Computed values

Compound & Space group & Theory & Bulk modulus K [GPa] & expt. \\
\hline
InO & I4/mmm, tetragonal & r²SCAN & 96 & - \\
Al3CrO6 & R3, rhombohedral & r²SCAN & 251 & - \\
YSbSe3 & R3m & r²SCAN & 26 & - \\
cubic O2Sn & Pa-3, cubic & r²SCAN & 229 & bulk modulus = 252 GPa (powder, multi-anvil X-ray diffraction) \\
SnTe2 & P-3m1, trigonal & r²SCAN & 20 & - \\
SrPbGeO5 & P-1 & r²SCAN & 94 & - \\
ClF2IPb2 & P4mm, tetragonal & r2SCAN+rVV10 & 43 & - \\
CHfZr & C2/m, monoclinic & r²SCAN & 130 & - \\